Computed values

crystal & space group & system & functional & remark & result & lab value \\
\hline
NbSSe & R3m, rhombohedral & sheet, 1-layer-thick film & LDA & - & calculated E$_g$ 0.00 eV & - \\
TiZrN$_2$(10$\bar{1}$0) & R$\bar{3}$m, rhombohedral & film thickness 5.4 Å & PBEsol & doubtful: it includes the strain energy of another functional's geometry & surface energy 2.99 J/m2 & - \\
Al$_2$ScInO$_6$(010) & P2$_1$/c, monoclinic & film thickness 5.1 Å & r2SCAN+rVV10 & - & calculated smallest direct gap 2.849 eV & - \\
B$_2$NP & Cm, monoclinic & point defect $\mathrm{O_{N}}$ (site 1 of 3), sublattice concentration 1/8 & PBE & - & calculated electronic gap between occupied and empty levels 0.000 eV & - \\
phenacite-type germanium nitride(0001) & - & film thickness 7.7 Å & PBEsol & - & E$_{vac}$ − E$_{CBM}$ 5.24 eV & - \\
In5As3Sb2 & I-4m2 & (100) surface, 6.7 Å film & PBEsol & doubtful: the gap is so narrow that the bands may be crossed or inverted & calculated smallest direct gap 0.505 eV & InAs0.6Sb0.4 (random alloy without CuPt ordering, F-43m): band gap = 0.12 eV (film, 13 K, photoluminescence) \\
PdCoFe$_2$(110) & P4/mmm, tetragonal & film thickness 5.7 Å & PBEsol & - & average nearest-neighbor distance 2.429 Å; film thickness (nucleus to nucleus) 3.872 Å; smallest interatomic separation 2.337 Å & - \\
c-boron nitride(110) & - & film thickness 3.8 Å & PBEsol & - & calculated smallest direct gap 0.574 eV & BN (hexagonal (h-BN), P63/mmc): smallest direct gap = 6.4 eV (film, 300 K, photocurrent spectroscopy) \\
PdTeSe & P3m1, trigonal & point defect $\mathrm{P_{Se}}$, 25% P-doped & PBEsol & - & density of electronic states g(E) within roughly 0.4 eV on either side of the Fermi level 0.394 states/eV per atom & - \\
GST124 (GeSb$_2$Te$_4$) & R3m, rhombohedral & sheet, 2 layers thick & rev-vdW-DF2 & doubtful & E$_{vac}$ − E$_F$ 4.39 eV & - \\
In$_2$Al$_3$YN$_6$ & P3m1, trigonal & point defect $\mathrm{O_{N}}$ (site 1 of 6), sublattice concentration 1/24 & PBE & doubtful & net spin magnetization integrated over the cell 0.054 μ_B; largest local magnetic moment (spin contribution) 0.009 μ_B & - \\
Zn$_2$Ni$_3$O$_8$ & P6$_3$mc, hexagonal & neutral point defect $\mathrm{Zn_{i}}$, supercell size: 26 atoms, reference: pure elements & r2SCAN & - & energy of formation -2.26 eV & - \\
hafnium silicate (HfSiO$_4$) & I$\bar{4}$m2, tetragonal & (100) slab, film thickness 5.6 Å & PBE & - & valence band maximum below the vacuum level 5.92 eV & - \\
CoFeTaSc(110) & P4mm, tetragonal & film thickness 8.7 Å & r2SCAN & - & net magnetization 0.33 μ_B/atom & - \\
Sn$_2$GeSi(11$\bar{2}$0) & R3m, rhombohedral & d$_{slab}$ = 6.4 Å, hydrogen termination & RPBE & - & calculated E$_g$ 1.20 eV & - \\
Ta4NbWC2N4 & Imm2 & - & PET-OMAD-S (machine-learned potential) & - & polycrystalline shear modulus in the Voigt-Reuss-Hill approximation 172.9 GPa; E$_{Hill}$ 435.8 GPa; highest Gamma-point phonon wavenumber of the calculated cell 756.2 cm^-1; mixing energy relative to Ta$_2$NbCN$_2$ and Ta$_2$WCN$_2$ in the Amm2 structure -5.095 meV per atom; Poisson's ratio (Voigt–Reuss–Hill average) 0.260; aggregate compressional wave velocity V$_P$ 6.363 km/s & - \\